{"compound": "trigonal AlGa3AsSb3", "space_group": "P3m1", "method": "DFT (LDA)", "remark": "without LO-TO splitting", "highest Γ-point phonon frequency [1/cm]": 333}
{"compound": "orthorhombic RuMgO4", "space_group": "Pnc2", "method": "SevenNet-0 (machine-learned potential)", "remark": "without LO-TO splitting", "highest Γ-point phonon frequency [1/cm]": 655}
{"compound": "orthorhombic carborundum (SiC)", "space_group": "I212121", "system": "at p = 15 GPa", "method": "DFT-PBEsol", "remark": "without LO-TO splitting", "highest Γ-point phonon frequency [1/cm]": 976, "experimental value": "SiC (3C (zinc blende), F-43m) at ambient pressure: highest zone-centre phonon = 797.5 cm⁻¹ (292 K, FTIR reflectance)"}
{"compound": "TiTaInC", "space_group": "P-6m2", "method": "DFT-PBEsol", "remark": "without LO-TO splitting", "highest Γ-point phonon frequency [1/cm]": 664}
{"compound": "Na2TlSbSe4", "space_group": "I-42m", "system": "on the lattice of Na2TlPSe4", "method": "DFT-r2SCAN", "remark": "without LO-TO splitting", "highest Γ-point phonon frequency [1/cm]": 261}
{"compound": "tetragonal magnesium gallium selenide (MgGa2Se4)", "space_group": "P-42m", "method": "PBEsol+D3(BJ)", "remark": "without LO-TO splitting", "highest Γ-point phonon frequency [1/cm]": 321}
{"compound": "monoclinic ZnCu2SiS3Se", "space_group": "Cm", "method": "DFT-r2SCAN", "remark": "without LO-TO splitting", "highest Γ-point phonon frequency [1/cm]": 489}
{"compound": "monoclinic ZnAg2GeS3Te", "space_group": "Cm", "method": "DFT-PBEsol", "remark": "without LO-TO splitting", "highest Γ-point phonon frequency [1/cm]": 357}
{"compound": "tetragonal RhVNb2", "space_group": "P4/mmm", "system": "+4.5% equibiaxial strain in (001), other strain components zero", "method": "DFT-r2SCAN", "remark": "without LO-TO splitting", "highest Γ-point phonon frequency [1/cm]": 246}
{"compound": "Cd3ZnSTe3", "space_group": "R3m", "system": "-3% biaxial strain in the (11-20) plane", "method": "DFT-HSE06", "remark": "without LO-TO splitting", "highest Γ-point phonon frequency [1/cm]": 282}
{"compound": "tetragonal RuIrLa4Ca4", "space_group": "I4/mmm", "system": "-1% (001) biaxial strain", "method": "PET-OMat-S (machine-learned potential)", "remark": "without LO-TO splitting", "highest Γ-point phonon frequency [1/cm]": 214}
{"compound": "Al5P3Se3", "space_group": "Pmm2", "method": "DFT-PBEsol", "remark": "without LO-TO splitting", "highest Γ-point phonon frequency [1/cm]": 452}